Calculated properties

ordered Ba0.5Sr0.5Ca2PAs (space group I4mm, No. 107) / PET-OMAD-S+D3(BJ) (machine-learned potential) (remark: without LO-TO splitting) / maximum zone-center phonon frequency (no LO-TO splitting) 348 cm^-1
Ru2CuAl6 (space group Immm, No. 71) / DFT-PBEsol (remark: without LO-TO splitting) / maximum zone-center phonon frequency (no LO-TO splitting) 336 cm^-1
CTe2 (space group P42/mnm), at 2 GPa / vdW-DF3-opt1 (remark: without LO-TO splitting) / maximum zone-center phonon frequency (no LO-TO splitting) 1071 cm^-1
MgHg2STe2 (space group P3m1) / SG4 (remark: without LO-TO splitting) / maximum zone-center phonon frequency (no LO-TO splitting) 246 cm^-1
ordered Cs0.5K0.5ZnBi (space group P-3m1, No. 164) / BLYP (remark: without LO-TO splitting) / maximum zone-center phonon frequency (no LO-TO splitting) 143 cm^-1
InGa6As5Bi2 (space group Imm2) / PET-MAD-S 1.6 (machine-learned potential) (remark: without LO-TO splitting) / maximum zone-center phonon frequency (no LO-TO splitting) 262 cm^-1
xenon(II) chloride (space group I4/mmm, No. 139) / rVV10 (remark: without LO-TO splitting) / maximum zone-center phonon frequency (no LO-TO splitting) 437 cm^-1
MnCu3Te2Se2 (space group Cmm2, No. 35) / DFT-PBEsol (remark: without LO-TO splitting) / maximum zone-center phonon frequency (no LO-TO splitting) 282 cm^-1
MnRu2Co (space group I4/mmm, No. 139) / DFT-PBEsol (remark: not the ground state; without LO-TO splitting) / maximum zone-center phonon frequency (no LO-TO splitting) 259 cm^-1
Ti6Al2C (space group Fm-3m, No. 225) / SevenNet-0 (machine-learned potential) (remark: without LO-TO splitting) / maximum zone-center phonon frequency (no LO-TO splitting) 491 cm^-1
C32H22Br2O2 (space group P-1, No. 2), P = 2 GPa / r2SCAN+D3(BJ) (remark: without LO-TO splitting) / maximum zone-center phonon frequency (no LO-TO splitting) 3237 cm^-1
half-Heusler YNiBi (space group F-43m), +2% biaxial strain in the (001) plane / WC (remark: without LO-TO splitting) / maximum zone-center phonon frequency (no LO-TO splitting) 181 cm^-1
SnBe3S3Se (space group Pmm2) / PET-OMat-S (machine-learned potential) (remark: without LO-TO splitting) / maximum zone-center phonon frequency (no LO-TO splitting) 592 cm^-1
trigonal Se (space group P3121), +4.5% uniaxial strain along [11-20] / MACE-MPA-0+D3(BJ) (machine-learned potential) (remark: without LO-TO splitting) / maximum zone-center phonon frequency (no LO-TO splitting) 210 cm^-1; vs observed: unstrained Se (trigonal, P3121): highest zone-centre phonon = 233 cm⁻¹ (vibrational spectroscopy)
WAg (space group Pm-3m), at 9 GPa / MACE-MPA-0 (machine-learned potential) (remark: without LO-TO splitting) / maximum zone-center phonon frequency (no LO-TO splitting) 171 cm^-1
PuIr3B2 (space group P6/mmm, No. 191), +2.4% biaxial strain parallel to (0001) / DFT (LDA) (remark: without LO-TO splitting) / maximum zone-center phonon frequency (no LO-TO splitting) 654 cm^-1
Fe9Ge (space group C2/m, No. 12) / MACE-MPA-0 (machine-learned potential) (remark: without LO-TO splitting) / maximum zone-center phonon frequency (no LO-TO splitting) 266 cm^-1
Pb2NiO3F (space group P4/nmm, No. 129) / PET-OMat-S (machine-learned potential) (remark: without LO-TO splitting) / maximum zone-center phonon frequency (no LO-TO splitting) 569 cm^-1
In2B2N3P (space group Imm2, No. 44) / PET-OMat-S (machine-learned potential) (remark: without LO-TO splitting) / maximum zone-center phonon frequency (no LO-TO splitting) 1327 cm^-1
AgAlTe2 (space group Pna21) / MACE-MPA-0 (machine-learned potential) (remark: without LO-TO splitting) / maximum zone-center phonon frequency (no LO-TO splitting) 296 cm^-1
ordered Sc2Sn0.5Ge0.5Se (space group P2/m, No. 10) / PET-OMAD-S (machine-learned potential) (remark: without LO-TO splitting) / maximum zone-center phonon frequency (no LO-TO splitting) 272 cm^-1
ordered Mg0.25Cd0.25Hg0.5Se (space group R3m, No. 160) / DFT-PBEsol (remark: without LO-TO splitting) / maximum zone-center phonon frequency (no LO-TO splitting) 284 cm^-1
Mn4NO (space group I4_1md, No. 109) / PET-OMat-S (machine-learned potential) (remark: not the ground state; doubtful: it relaxed to a cell whose proportions differ from the given one's by over 8%; without LO-TO splitting) / maximum zone-center phonon frequency (no LO-TO splitting) 421 cm^-1
ordered CdS0.5Se0.5, nanosheet / PET-OMat-S (machine-learned potential) (remark: without LO-TO splitting) / maximum zone-center phonon frequency (no LO-TO splitting) 222 cm^-1
Li2Se2BiPS2 (space group Pm, No. 6) / PET-MAD-S 1.6 (machine-learned potential) (remark: without LO-TO splitting) / maximum zone-center phonon frequency (no LO-TO splitting) 551 cm^-1
Mg4Au8Al3Si (space group Pm-3m, No. 221) / DFT-PBEsol (remark: without LO-TO splitting) / maximum zone-center phonon frequency (no LO-TO splitting) 290 cm^-1
C2H7N3Se2 (space group P-1, No. 2) / rVV10 (remark: without LO-TO splitting) / maximum zone-center phonon frequency (no LO-TO splitting) 3149 cm^-1
Al6Se5S (space group P3m1, No. 156) / rev-vdW-DF2 (remark: without LO-TO splitting) / maximum zone-center phonon frequency (no LO-TO splitting) 457 cm^-1
Mn4Fe2GaSn (space group Pmmm, No. 47) / PET-OMat-S (machine-learned potential) (remark: without LO-TO splitting) / maximum zone-center phonon frequency (no LO-TO splitting) 286 cm^-1
ZnAuSb (space group P6_3mc, No. 186) / DFT-PBEsol (remark: without LO-TO splitting) / maximum zone-center phonon frequency (no LO-TO splitting) 148 cm^-1
Nb2RuCu3 (space group P6_3/mmc, No. 194) / PET-OMat-S (machine-learned potential) (remark: without LO-TO splitting) / maximum zone-center phonon frequency (no LO-TO splitting) 348 cm^-1
β-cristobalite-type germanium(IV) oxide (space group I-42d, No. 122) / DFT-PBEsol (remark: without LO-TO splitting) / maximum zone-center phonon frequency (no LO-TO splitting) 895 cm^-1; vs observed: GeO2 (rutile-type, P42/mnm): highest zone-centre phonon = 873 cm⁻¹ (300 K, micro-Raman spectroscopy)